DFT results

compound & symmetry & case & measured & method & average volume per atom [A^3/atom] \\
\hline
Ge$_5$SnS$_4$Se$_2$ & P-3m1, No. 164 & - & - & HSE & 21.1 \\
LiInS$_2$ & P3m1, No. 156 & - & LiInS2 (Pna21): volume = 22.43 Å³/atom (diffraction) & GGA-PBEsol & 20.2 \\
NiSi$_2$ & Pnnm, No. 58 & - & NiSi2 (Fm-3m): volume = 13.17 Å³/atom (diffraction) & r²SCAN & 13.5 \\
β-As$_2$Te$_3$ & - & +1.6% (0001) biaxial strain & unstrained As2Te3 (C2/m): volume = 28.25 Å³/atom (diffraction) & r²SCAN+D3(BJ) & 28.4 \\
Au$_3$NbTe$_4$ & P-43m, No. 215 & -1% (110) biaxial strain & - & PET-MAD-S 1.6+D3(BJ) (machine-learned potential) & 29.1 \\
ScHf$_2$N & Cmmm, No. 65 & - & - & r²SCAN & 17.7 \\
RuCoNiAl3 & P4mm & +2% biaxial strain in the (110) plane & - & GGA-PBEsol & 12.5 \\
YSc$_2$GaN$_4$ & Pm, No. 6 & - & - & r²SCAN+SOC & 13.9 \\
scheelite LuNbO$_4$ & I4$_1$/a, No. 88 & -0.5% (001) biaxial strain & - & PET-MAD-S 1.6 (machine-learned potential) & 11.8 \\
Ti$_2$AlAg & P4/mmm, No. 123 & - & - & r²SCAN+D3(BJ)-ATM & 16.2 \\
ScPdP & F-43m & - & - & vdW-DF-cx & 17.6 \\
CaTiIr & P4/nmm, No. 129 & - & - & SOGGA11 & 23.4 \\